With GFN1-xTB (tight binding), we obtain for Sn2GeSi (P-4m2) a VRH shear modulus G of 17.71 GPa, a Young's modulus (Voigt–Reuss–Hill average) of 48.76 GPa, a second-order elastic constant C11 of 90.29 GPa, a second-order elastic constant C12 of 54.13 GPa, a second-order elastic constant C13 of 55.45 GPa and a second-order elastic constant C33 of 83.35 GPa.
With B3LYP, we obtain for a neutral vacancy on the Ga sublattice (VGa) (site 1 of 3) in InGa3O6 (R3) (40-atom cell) a calculated largest E_g near the Fermi energy of 1.601 eV, a calculated energy separation between the highest filled and lowest empty states of 1.564 eV, a total magnetization of the cell of 3 μB and a largest on-site spin moment of 0.543 μB. Experiment gives (In0.25Ga0.75)2O3 (alloy) a band gap of 4.55 eV (PLD film).
With r2SCAN meta-GGA, we obtain for a 2D slab of r-BN (R3m) (3 layers) (remark: doubtful) an IP of 6.11 eV.
With PBE+D3, we obtain for the (110) surface of SnGeO4 (I4_1md) (4.7 Å film) (remark: doubtful: it includes the strain energy of another functional's geometry) a surface energy γ of 1.04 J/m^2.
Calculations on a 2D slab of 3R-TaS2 (R3m) (3 layers) with PBE+D3(BJ) yield a cleavage energy E_cl of 0.57 J/m^2.
Calculations on a 2D slab of 2H-WSSe (2 layers) with r2SCAN meta-GGA yield a calculated band gap of 1.05 eV. Experiment gives WSSe (P3m1) an optical gap of 1.9 eV (film, 1 layer, 0 K, photoluminescence).
Calculations on the (11-20) surface of LiCdSn (P6_3/mmc) (9.6 Å film) with DFT (PBEsol) yield a work function of 4.11 eV.
With DFT (PBE), we obtain for a neutral O vacancy in rutile SnO2 (P42/mnm) (24-atom cell) an avg. 1NN radial relaxation around the defect (+ outward, − inward) of -0.044 Å and a maximum host-atom displacement Δr_max of 0.074 Å.
With PET-OMat-S+D3(BJ) (machine-learned potential), we obtain for the (001) surface of BaCO3 (Pnma) (13.3 Å film) a surface energy γ of 0.64 J/m^2.
Calculations on the (11-20) surface of PbSb2O6-type CaSb2O6 (P-31m) (5.3 Å film) with PBE+D3(BJ) yield an IP of 6.61 eV.
With HSE06+D3(BJ), we obtain for the (010) surface of PbZnO2 (P2_1/m) (5.5 Å film) a calculated band gap of 3.65 eV.
With DFT (PBE), we obtain for TaNb3Se16I2 (I222) (remark: doubtful: the gap is so narrow that the bands may be crossed or inverted) a calculated band gap of 0.14 eV.